Simulation summary

With LC-ωPBE, we obtain for monoclinic PtSn$_{2}$HfS$_{8}$ (C2/m) a calculated smallest valence-to-conduction band gap at the same k-point of 6.029 eV.
Calculations on monoclinic ZnCuPd$_{2}$ (C2/m) with PBEsol yield a bulk modulus of 172 GPa.
With LDA, we obtain for Zr2C (Fd-3m) (on the lattice of Ti2C) a mean density of states in a window of roughly ±0.4 eV centred on E$_{F}$ of 0.623 states/eV per atom.
With GFN1-xTB (tight binding), we obtain for spinel zinc gallate a mean atomic volume of 12 Å³ per atom.
Calculations on CuAuAg4 (C2/m) with r2SCAN (remark: without LO-TO splitting) yield a highest-frequency Γ mode without LO–TO splitting of 183 cm-1.
Calculations on cubic ZnPtSi (F-43m) with HSE06 yield a calculated energy band gap of 0.0 eV.
Calculations on trigonal Rh$_{3}$P$_{3}$I$_{5}$F (P31m) with PET-MAD-S 1.6+D3(BJ) (machine-learned potential) yield a wavenumber of the lowest-lying optical phonon at the Brillouin zone centre (negative if imaginary) of 41.62 cm-1.
With LDA, we obtain for cubic KCsGeCl$_{6}$ (F-43m) (remark: doubtful) a hole effective mass (harmonic mean over directions) of 1.662 m_0.
With HSE03+SOC, we obtain for HfZr3CN2 (Imm2) (on the lattice of HfNb3CN2) a calculated energy band gap of 0.0 eV.
Calculations on tetragonal NiPtIr$_{2}$ (I-4m2) with r2SCAN yield a density of 19.49 g cm⁻³, a mean distance to the closest neighbouring atom of 2.678 angstrom, a unit-cell edge length a of 3.787 angstrom, a cell parameter along the c axis of 7.583 angstrom and a mean distance d$_{avg}$ of the 12 nearest atoms from the Pt site of 2.679 angstrom.
With PBEsol, we obtain for rhombohedral InTi$_{2}$N (R-3m) a calculated energy band gap of 0.0 eV. As measured, InTi2N (Cr2AlC type, P63/mmc) has a band gap of 0 eV (a metal, no gap).
Calculations on monoclinic YCa$_{2}$N$_{2}$ (C2/m) with r2SCAN yield a mean density of states in a window of roughly ±0.4 eV centred on E$_{F}$ of 0.148 states/eV per atom and a highest Γ-point phonon frequency of the simulation cell of 545.5 cm-1.
With r2SCAN, we obtain for orthorhombic InYLaGe (Amm2) a mean atomic volume of 28 Å³ per atom.
Calculations on monoclinic PtMo$_{3}$ (P2/m) with EAM (force field) (remark: doubtful: it relaxed to a cell whose proportions differ from the given one's by over 8%; without LO-TO splitting) yield a highest-frequency Γ mode without LO–TO splitting of 264 cm-1.
Calculations on hexagonal Sc$_{2}$AgRbS$_{4}$ (P-6m2) with r2SCAN yield a formation energy per atom of -1.7 eV atom⁻¹.
With PBEsol, we obtain for orthorhombic RhZrSi (Pnma) a mean atomic volume of 16 Å³ per atom.
Calculations on tetragonal Al$_{3}$GaP$_{2}$Sb$_{2}$ (P-4m2) (uniaxially strained by +2% along [001]) with r2SCAN yield a wavenumber of the lowest-lying optical phonon at the Brillouin zone centre (negative if imaginary) of 58.38 cm-1.
Calculations on Sc2InGaN4 (P2/m) with PBEsol yield a mean atomic volume of 11 Å³ per atom.
With r2SCAN, we obtain for tetragonal Ti$_{2}$TaHfN$_{4}$ (I4/mmm) a formation energy per atom of -1.7 eV atom⁻¹.
Calculations on hexagonal Ag$_{3}$CuTi$_{2}$ (P-6m2) with r2SCAN yield a mean density of states in a window of roughly ±0.4 eV centred on E$_{F}$ of 0.727 states/eV per atom, a highest Γ-point phonon frequency of the simulation cell of 221.7 cm-1 and a mixing enthalpy with respect to P6/mmm TiCu$_{2}$ and P6/mmm TiAg$_{2}$ of 37.56 meV atom⁻¹.
With HISS, we obtain for tetragonal CoFe$_{2}$ (I4/mmm) (at p = 16 GPa) a magnetic moment per atom of 2.6 μ_B/atom.
With PBEsol, we obtain for cubic magnesium peroxide a Hill shear modulus of 87.30 GPa, a VRH Young's modulus of 216.5 GPa, a C$_{11}$ of 259.2 GPa, a C$_{12}$ of 78.57 GPa, a C$_{44}$ of 85.33 GPa and a Poisson's ratio (Voigt–Reuss–Hill average) of 0.240.
Calculations on orthorhombic Al$_{2}$GaP$_{2}$Sb (Imm2) with HSEsol yield a calculated energy band gap of 1.4 eV.
Calculations on monoclinic K$_{2}$TeO$_{3}$ (potassium tellurite) (Cc) with r2SCAN yield a mean atomic volume of 20 Å³ per atom. When K2TeO3 (P-3) is measured, the volume is 20.11 Å³/atom (diffraction).
With r²SCAN+SOC, we obtain for orthorhombic Ti$_{4}$Cu$_{2}$SbP$_{5}$ (Fmm2) a mean atomic volume of 15 Å³ per atom.
With PBEsol+DMFT, we obtain for tetragonal Pd$_{8}$Zr (I4/mmm) a long-time d-shell moment in the paramagnet (maximum over sites) of 0.044 μB, a highest instantaneous on-site magnetic moment of the d electrons of 0.700 μB and a quasiparticle mass enhancement 1/Z of 1.080.
With PBEsol, we obtain for tetragonal AlGa$_{4}$AgTe$_{8}$ (P-42m) a formation energy per atom of -0.3 eV atom⁻¹.
Calculations on trigonal Zr$_{2}$YN$_{3}$ (P-3m1) with HSE06 yield a mean density of states in a window of roughly ±0.2 eV centred on E$_{F}$ of 0.225 states/eV per atom.
With r²SCAN+rVV10, we obtain for orthorhombic ZrGe$_{2}$ (zirconium digermanide) (Fddd) a mean atomic volume of 18 Å³ per atom. Experiment gives ZrGe2 (Cmcm) a volume of 17.78 Å³/atom (diffraction).
Calculations on Co10SiGe (C2/m) with AM05 (remark: doubtful: it includes the strain energy of another functional's geometry) yield a formation energy per atom of -0.1 eV atom⁻¹.
Calculations on NiO (R-3m) (-2.25% uniaxial strain along [11-20]) with r2SCAN yield a highest Γ-point phonon frequency of the simulation cell of 524.4 cm-1, a maximum spin magnetic moment on a single atom of 1.588 μB, an E$_{strained}$ − E$_{unstrained}$ of 3.526 meV atom⁻¹ and a uniaxial stress (tension positive) of -5.558 GPa. In the lab, unstrained NiO (rhombohedral, R-3m) shows an ordered moment of 2 μB (for Ni, neutron diffraction).
Calculations on monoclinic ordered MgSb$_{1.5}$As$_{0.5}$ (C2) with PET-OMat-S+D3(BJ) (machine-learned potential) (remark: doubtful: it relaxed to a cell whose proportions differ from the given one's by over 8%) yield a formation energy per atom of -0.1 eV atom⁻¹.